Computed values

In experiments on Ba2YbTaO6 (Fm-3m), a = 8.39 Å (diffraction). Within r2SCAN+rVV10, Ba2YbTaO6 (Fm-3m) is found to have a unit cell dimension a of 8.372 Å. Experiment gives GaN (P63mc) a refractive index of 2.4 (wurtzite, at 555 nm, 300 K). Within r2SCAN meta-GGA, wurtzite GaN (on the r2SCAN+D4 structure) (remark: of the electrons alone, at long wavelengths) is found to have a refractive index of 2.32 and a birefringence magnitude of 0.0342.